BiCuZn (Cmcm) by rev-vdW-DF2 => density of states within about 0.2 eV of the Fermi energy 0.299 states/eV per atom
La2CdZnSb2O2 (P-4m2) by MACE-MPA-0 (machine-learned potential) => lowest zone-center optical phonon frequency (negative if imaginary) 47.69 cm-1
Au2BiIn (P4/mmm), under uniaxial strain of -1.5% in the [100] direction by r2SCAN => density of states within about 0.2 eV of the Fermi energy 0.420 states/eV per atom, mean Fermi velocity ⟨vF⟩ 10.28 10⁵ m/s, E_strained − E_unstrained 0.292 meV per atom, uniaxial stress σ (positive in tension) -0.027 GPa
B8 aluminum phosphide, (11-20) biaxial strain, ε = -0.75% by PET-OMAD-S (machine-learned potential) => E_strained − E_unstrained 0.906 meV per atom, half-trace of the in-plane stress tensor (compression negative) -1.307 GPa
N4Nb2VZr (P2/m), ferromagnetic configuration by r2SCAN => density of states within about 0.4 eV of the Fermi energy 0.426 states/eV per atom, spin polarisation of the electronic states near the Fermi level 24.31 %, largest local spin magnetic moment μ_spin 1.941 μ_B
C4Cl6Ge2O4Ru (P2_1/c), under 1 GPa pressure by PET-OMat-S+D3(BJ) (machine-learned potential) => atomic volume 20.3 Å3/atom [expt.: C4Cl6Ge2O4Ru (P21/c) at ambient pressure: volume = 22.58 Å³/atom (diffraction)]
Hf4InSn (Cmmm) by PET-MAD-S 1.6 (machine-learned potential) => atomic volume 21.7 Å3/atom
CsMg2NaP2 (P4mm) by r2SCAN => formation enthalpy -0.74 eV atom⁻¹
CaRh3Ge2 (P6/mmm), -3% uniaxial strain along [0001], other dimensions held by LDA (remark: doubtful: the k-mesh, or the interpolation on it, may be too coarse) => density of states within about 0.2 eV of the Fermi energy 0.306 states/eV per atom
Rb2SnTe4Zn (I-42m), under uniaxial strain of -1% in the [001] direction by PBEsol => electron effective mass 0.29 m₀
Ag2Al4CoPt (P4mm) by vdW-DF-cx => density of states within about 0.2 eV of the Fermi energy 0.353 states/eV per atom, spin polarisation of the electronic states near the Fermi level -8.82 %, largest local spin magnetic moment μ_spin 0.490 μ_B
Ir2InB (Cmcm), -0.5% uniaxial strain along [010] by r2SCAN => atomic volume 13.8 Å3/atom
AsKLiRb (P2_1/m) by HSE06 => electron effective mass 0.18 m₀
Br2ClHTl4 (P2/m) by vdW-DF-C09 (remark: doubtful) => electron effective mass 0.29 m₀
Ta2W3Mo2 (R-3m), +2% biaxial strain in the (0001) plane by PBEsol => density of states within about 0.2 eV of the Fermi energy 0.419 states/eV per atom, E_strained − E_unstrained 16.66 meV per atom, half-trace of the in-plane stress tensor (compression negative) 8.282 GPa
AgAuH6Rb2 (I4/mmm) by PET-MAD-S 1.6 (machine-learned potential) => second-order elastic constant C44 21.00 GPa, Poisson's ratio (Voigt–Reuss–Hill average) 0.132, polycrystalline P-wave velocity 2.901 km s⁻¹, vt (polycrystal) 1.889 km s⁻¹, Debye temperature (elastic) 246.9 K